r²SCAN run on dinickel silicide [Pnma, orthorhombic] finished: shear modulus = 72 GPa, Young's modulus = 195 GPa [lab value: Young's modulus 160.88 GPa]
Boltzmann equation in r²SCAN+U run on PtVO4 [P-42_1m, tetragonal] (remark: without scattering by spins) finished: ratio of the best direction's lattice thermal conductivity to the worst's at 300 K by the Boltzmann equation in r2SCAN+U = 1.35, lattice thermal conductivity in its worst direction at 300 K by the Boltzmann equation in r2SCAN+U = 24.64 W/(m K), mean lattice thermal conductivity in r2SCAN+U at 300 K = 27.5 W/(m K)
r²SCAN run on CeHf3Zr4O16 [I-4m2] finished: shear modulus = 65 GPa, Young's modulus = 176 GPa
DD-RSH-CAM with spin-orbit coupling run on NH4In8(PH4)I10 [Pm] finished: calculated excess of the least direct gap over the band gap by DD-RSH-CAM = 0.01 eV
r²SCAN, intrinsic part, bands filled at 300 K run on Ta2AuC [P6_3/mmc, hexagonal] finished: spin Hall conductivity in r2SCAN = -317 ħ/e S/cm, spin Hall conductivity in r2SCAN with the spin along its own flow = 120 ħ/e S/cm
r²SCAN+rVV10 run on KSnSb [P63mc] finished: volume = 36 Å³ per atom [lab value: volume 35.89 Å³/atom (diffraction)]
r²SCAN run on HgGe2O5 [C2/c, monoclinic], (1 0 0) face finished: ionization potential = 7.2 eV
r²SCAN run on Nb5TcNi2B6 [Cm], (201) surface, no spin finished: surface energy = 3.4 J/m²
r²SCAN run on Zn2GeSiAs4 [I-4, tetragonal] finished: electronic permittivity by r2SCAN = 12.12
r²SCAN run on scandium oxide [Pna2_1, orthorhombic] (remark: without LO-TO splitting) finished: top optical phonon = 764 cm⁻¹ [lab value: Sc2O3 (Ia-3): highest zone-centre phonon 669 cm⁻¹ (powder, Raman)]
GGA-PBEsol run on MgSi10C10 [P3m1, trigonal] finished: energy of formation = -0.2 eV per atom
the bands' velocities (r²SCAN, with PBEsol's spin-orbit correction) run on PdPtBe2 [P4/mmm, tetragonal], spin-orbit: if heavy finished: plasma energy in r2SCAN, with any correction for spin-orbit coupling = 6.72 eV
r²SCAN run on ZnGaO(PO4) [P2_1/c, monoclinic] finished: volume = 12 Å³ per atom
r²SCAN+rVV10 run on HgZrHSCl [P3m1, trigonal] finished: net moment = 0.0 μB per atom
r²SCAN run on copper aluminum disulfide [P-42c, tetragonal] finished: electronic permittivity by r2SCAN = 5.97
r²SCAN+rVV10 run on ZnAuPS4 [I-4] finished: net moment = 0.0 μB per atom
r²SCAN+rVV10 run on ZnCo2Se4 [P3m1, trigonal], (0001) face finished: surface energy = 0.2 J/m²
r²SCAN run on ZnBe2S3 [Fdd2] finished: energy of formation = -1.1 eV per atom
r²SCAN run on Zn2W3O8 [P6_3mc, hexagonal], temperature: 300 finished: lattice thermal conductivity in its best direction at 300 K by the Boltzmann equation in r2SCAN = 14.34 W/(m K), mean lattice thermal conductivity with one isotope of each element at 300 K by the Boltzmann equation in r2SCAN = 12.04 W/(m K), share of the heat-carrying phonons' scattering that is by four-phonon collisions at 300 K by the Boltzmann equation in r2SCAN = 5.0 %, free path beyond which half of the heat is carried at 300 K by the Boltzmann equation in r2SCAN = 85.9 nm, lattice thermal conductivity along a at 300 K by the Boltzmann equation in r2SCAN = 14.34 W/(m K), lattice thermal conductivity along b at 300 K by the Boltzmann equation in r2SCAN = 14.34 W/(m K)
r²SCAN+rVV10 run on RhBi3 [Pnma], (101) surface finished: work function = 3.9 eV
r²SCAN run on Lu2In2Te3Se [R3m, rhombohedral], (01-18) face finished: surface energy = 0.3 J/m²
r²SCAN run on K3Au2 [P4_2/mnm, tetragonal] finished: volume = 34 Å³ per atom
r²SCAN run on WP [P42mc], (113) surface finished: surface energy = 2.1 J/m²
G0W0@r²SCAN, with spin-orbit coupling where it matters, averaged at 300 K, over all directions run on Li4YZnP3 [R3m, rhombohedral], start: r²SCAN, carriers: electrons finished: mean electron mass by G0W0 = 0.50 mₑ
r²SCAN+rVV10 run on Si2O3(CN2) [R32, rhombohedral], (01-15) face finished: surface energy = 1.3 J/m²
r²SCAN run on NaPd4Sn4 [I4/m, tetragonal], (3 1 0) face finished: work function = 4.2 eV
HSE run on Be5Ge2N6 [C222] finished: volume = 8 Å³ per atom
HSE06 with spin-orbit coupling run on GaI [Cmcm] finished: excess of the least direct gap over the band gap by HSE06 with spin-orbit coupling = 0.00 eV, narrowing of HSE06's band gap by spin-orbit coupling = 0.10 eV
r²SCAN run on Ba2Hg(BO3)2 [C2/m], (111) surface finished: surface energy = 0.3 J/m²
r²SCAN run on Mn2Fe2AsSe2 [P4/nmm] finished: volume = 18 Å³ per atom
r²SCAN+U run on neodymium cuprate [Cmce, orthorhombic] finished: density = 7.52 g/cm³, energy above competing phases = 43 meV/atom [lab value: Nd2CuO4 (tetragonal, I4/mmm): density 7.3 g/cm³]
r²SCAN run on YFe3RhAs12 [R-3, rhombohedral] finished: net moment = 0.0 μB per atom